Computed values

Rb2PdF5 (P4/mmm)
functional: DFT-HSE06
magnetic moment per atom: 0.00 Bohr magnetons per atom

FePSe3 (R-3)
functional: r2SCAN+rVV10
density: 4.82 g/cm³
energy relative to competing phases: -5 meV per atom
E_coh per atom: 3.57 eV/atom

Rh2CoSn (Fm-3m)
functional: DFT-r2SCAN
mean atomic volume: 14.7 Å3/atom

BaTl2 (P63/mmc)
functional: DFT-PBE
magnetic moment per atom: 0.00 Bohr magnetons per atom

Li3NbP2 (P-3m1)
functional: a learned potential, which relaxed it where DFT didn't
MLIP-optimized volume: 13.12 Å3/atom
energy of formation from structural optimisation using only a machine-learning force field: -0.664 eV/atom
MLIP hull distance at the MLIP-optimized geometry: 245 meV per atom

PdIn2I8 (C2/m)
functional: optB86b-vdW
density: 4.96 g/cm³
energy relative to competing phases: 44 meV per atom

CsPH2 (Cmcm)
functional: G0W0 with the Bethe-Salpeter equation (from r2SCAN)
remark: estimated for the indirect exciton, with the direct one at 3.48 eV
theoretical G0W0+BSE optical gap: 3.18 eV

Y3Co2 (Pnnm)
functional: DFT-PBE
mean atomic volume: 22.4 Å3/atom
expt.: volume 22.86 Å³/atom (diffraction)

cubic BZO (Pm-3m)
functional: r2SCAN, from the elastic constants
polycrystalline longitudinal sound velocity: 6.94 km s⁻¹
polycrystalline transverse sound velocity: 4.04 km s⁻¹
Debye characteristic temperature from elastic data: 541 K
expt.: Debye temperature 544 K (from elastic constants, ultrasonic pulse echo)

Lu2CuBeO5 (P4/nmm)
functional: DFT-PBE
maximum local magnetic moment: 0.52 Bohr magnetons
saturation magnetization: 0.00 T
E(lowest non-FM order) − E(FM): -17 meV per magnetic atom

BaRhSnF (P4/nmm)
functional: DFT-r2SCAN
magnetic moment per atom: 0.00 Bohr magnetons per atom

GdSc2B6 (C2/m)
functional: DFT-r2SCAN
density: 5.28 g/cm³
E_coh per atom: 6.20 eV/atom
total density of states (TDOS) at E_F: 0.30 per eV per atom